Calculated properties

berthierite (FeSb2S4) (space group Pnma), at 2 GPa / r²SCAN / volume 20 Å³ per atom [lab value: FeSb2S4 (Pnma) at ambient pressure: volume 21.77 Å³/atom (diffraction)]
hexagonal HoB2 (space group P6/mmm, hexagonal), biaxially strained by +2% in the (0001) plane / WC / net moment 1.3 μB per atom [lab value: HoB2 (P6/mmm): net moment 3 μB/atom (in a field of 5 T, at 2 K, by magnetisation, on a single crystal)]
tetragonal GaAl2SbAs2 (space group I-4m2, tetragonal), under 6 GPa pressure / HSE06@PBE / calculated band gap 1.7 eV
tetragonal TbSmFe2B8 (space group I4/mmm, tetragonal) / GGA-PBE / lattice constant a 7.609 Å / lattice constant c 8.574 Å
MnP-type NiGe, sheared by +3.38% between the [100] and [010] axes / GGA-PBE / density of states within about 0.2 eV of the Fermi level 0.279 states/eV per atom
SnSiC2 (space group P3m1) / RPBE+D3 / energy of formation 0.4 eV per atom
2H-SiC (space group P6_3mc, hexagonal), biaxially strained by -1.5% in the (10-10) plane / GGA-PBEsol / calculated smallest direct gap 3.771 eV [lab value: unstrained SiC (cubic, F-43m): smallest direct gap 6.0 eV (300 K)]
Y2CdS4 thiospinel, under 0.5 GPa pressure / DFT-LDA / calculated band gap 0.8 eV
trigonal ordered NbSe1.5Te0.5 (space group P-3m1, trigonal), P-3m1 configuration, 20% heteroatomic pairs / GGA-PBE (remark: doubtful: it includes the strain energy of another functional's geometry) / energy relative to the P3m1 order with 20% unlike pairs 3.002 meV/atom
ZrMoN2 (space group P-6m2) / r2SCAN+SOC / volume 11 Å³ per atom
monoclinic ordered MgGe0.5Si0.5O3 (space group Cc, monoclinic), sheared by +4.5% between the [100] and [010] axes / r²SCAN / hole mass (harmonic mean over directions) 3.764 m_e
matlockite PbFCl, biaxially strained by -0.75% in the (001) plane / HSE / calculated band gap 4.5 eV [lab value: unstrained PbFCl (P4/nmm): band gap 5.2 eV (single crystal, reflection spectroscopy)]
trigonal ordered Si0.5Ge0.25Sn0.25 (space group P3m1, trigonal) / r²SCAN / volume 24 Å³ per atom
La3Al3N2O6 (space group Cm), -3% uniaxial strain along [010] / PBEsol+D3 / calculated band gap 2.5 eV
orthorhombic LaBi2 (space group Cmce, orthorhombic) / PW91 (remark: doubtful) / density of states within about 0.4 eV of the Fermi level 0.471 states/eV per atom
Nb2AlC MAX phase, under biaxial strain of +1.5% in the (0001) plane, other dimensions fixed / GGA-PBE / mean distance to the nearest neighbour 2.375 Å / shortest distance from Nb to its first shell of neighbours 2.200 Å / longest distance from Nb to its first shell of neighbours 2.200 Å
Cd2Zn3S3Se2 (space group R3m), +3% uniaxial strain along [0001], other dimensions held / GGA-PBEsol / calculated smallest direct gap 0.972 eV
cubic Au4AsF (space group P-43m, cubic) / r2SCANh / calculated smallest direct gap 1.116 eV
monoclinic ordered SnS0.25Se0.25Te0.5 (space group Pm, monoclinic) / r²SCAN / volume 31 Å³ per atom
ordered In0.5Ga0.5S, two-dimensional structure / GLLB-SC / calculated smallest direct gap 3.289 eV
anti-CdCl2-type Cs2O (space group R-3m) / RPBE (remark: doubtful: it relaxed to a cell whose proportions differ from the given one's by over 8%) / volume 47 Å³ per atom [lab value: volume 33.10 Å³/atom (diffraction)]
hexagonal MgFBr (space group P6_3/mmc, hexagonal) / LAK / hole mass (harmonic mean over directions) 1.586 m_e
Sn4Ge2Se3Te3 (space group P2/m), at 2 GPa / DFT-LDA / calculated band gap 0.0 eV
trigonal Hf3TaNb2C6 (space group P-3m1, trigonal), biaxially strained by -2.4% in the (11-20) plane / GGA-PBE / lattice constant a 3.174 Å / lattice constant c 15.46 Å / density 11.78 g/cm³ / mean distance to the nearest neighbour 2.211 Å / shortest distance from C to its first shell of neighbours 2.196 Å / longest distance from C to its first shell of neighbours 2.303 Å